Simulation summary

Formula & Space group & System & Theory & Remark & Result & expt. \\
\hline
ZrS₂I₂ & C2/m & point defect v_{Zr}[0], supercell size: 30 atoms & rVV10 & - & total spin magnetic moment of the cell 0.009 Bohr magnetons; maximum spin magnetic moment on a single atom 0.111 Bohr magnetons & - \\
Nb₂WReSe₈ & Pmm2 & point defect v_{Se}[0] (site 3 of 4), supercell size: 24 atoms, reference: pure elements & r²SCAN & doubtful: it includes the strain energy of another functional's geometry & energy of formation 2.94 eV & - \\
Ga₄PAs₃ & P3m1 & - & DD-r2SCANH & - & computed maximum gap around the Fermi energy 1.474 eV; computed electronic gap between occupied and empty levels 1.474 eV & Ga4PAs3 (alloy, F-43m): band gap = 1.72 eV (film, photoluminescence) \\
Fe4PtNi & Pmmm & (110) surface, 6.2 Å film & HSE12s & - & work function Φ 4.58 eV & - \\
SrHOI & Pnma & (010) surface, 6.3 Å film & HSE12+SOC & - & computed energy band gap 4.26 eV & - \\
Li₂HgHF₆ & C2/m & - & GGA-PBEsol & without LO-TO splitting & highest Γ-point phonon frequency 1614 cm-1 & - \\
Zr2Pt3NiSi4 & P-4m2 & neutral Pt vacancy (5-fold site), 40-atom cell, from the pure elements & HSE06 & doubtful: it includes the strain energy of another functional's geometry & energy of formation 4.00 eV & - \\
Au₂AgSn₄ & R-3m & - & PET-OMat-S (machine-learned potential) & - & bulk elastic modulus 62 GPa & - \\